First-principles data

melilite-type Ba2CoSi2O7, in the ferromagnetic phase by PBEsol → largest spin moment on one atom 2.542 μB
ordered Sc0.75Al0.25N [Pm-3m] by PBE → volume 10.9 Å³/atom
ordered W0.8Mo0.2N [P-6m2], +2% (0001) biaxial strain by LAK → density of states within about 0.2 eV of the Fermi level 0.574 states/eV per atom, energy relative to the unstrained cell 16.08 meV/atom, mean in-plane stress, positive in tension 12.20 GPa
BaLiTeF [P4/nmm] by PBEsol → elastic Debye temperature 242.6 K
rutile vanadium dioxide [P4_2/mnm] by r2SCAN → density of states at the Fermi level 0.403 states/eV per atom, spin polarisation near the Fermi level 100 %, largest spin moment on one atom 1.107 μB
natrite (soda ash) by PBE (remark: doubtful) → lowest optical phonon at the zone centre (negative if imaginary) -81.84 cm⁻¹
wurtzite aluminum antimonide by HSE06 → theoretical band gap 1.58 eV; vs experiment: AlSb (zincblende, F-43m): band gap = 1.62 eV
hcp Al [P63/mmc], +1% biaxial strain in the (0001) plane by PBE → volume 16.8 Å³/atom; vs experiment: unstrained Al (Fm-3m): volume = 16.41 Å³/atom (diffraction)
ordered Ge1.5Si1.5N4 [Imm2], +1.5% (100) biaxial strain by r2SCAN → hole mass (harmonic mean over directions) 0.756 m_e, energy relative to the unstrained cell 8.135 meV/atom, mean in-plane stress, positive in tension 9.841 GPa
ordered Sc0.75Ga0.25N [R-3m] by PET-MAD-S 1.6 (machine-learned potential) → volume 10.8 Å³/atom
Sr2Hg2CTe [P-6] by PBE → density of states within about 0.4 eV of the Fermi level 0.287 states/eV per atom
Ti2VCN2 [P-3m1] by PBE (remark: doubtful) → density of states within about 0.2 eV of the Fermi level 0.476 states/eV per atom, Drude plasma energy (mean over directions) 4.747 eV, Drude plasma energy (in the basal plane) 4.761 eV, Drude plasma energy (along c) 4.718 eV, resistivity times mean free path, ρλ (mean over directions) 9.845 10⁻¹⁶ Ω m², resistivity times mean free path, ρλ (in the basal plane) 9.267 10⁻¹⁶ Ω m²
TaRuSe4 [P21/c] by PBEsol → formation energy -0.35 eV/atom
CaMgCuS3 [P-6], +2% uniaxial strain along [0001] by PBE → volume 21.3 Å³/atom
magnesium manganese niobium oxide Mg2Mn2Nb2O9 [P-3c1] by r2SCAN → largest spin moment on one atom 4.490 μB
Co-Pt-Pd compound Co2PtPd [P4mm], -1.2% (110) biaxial strain by SevenNet-l3i5 (machine-learned potential) → mean in-plane stress, positive in tension -2.573 GPa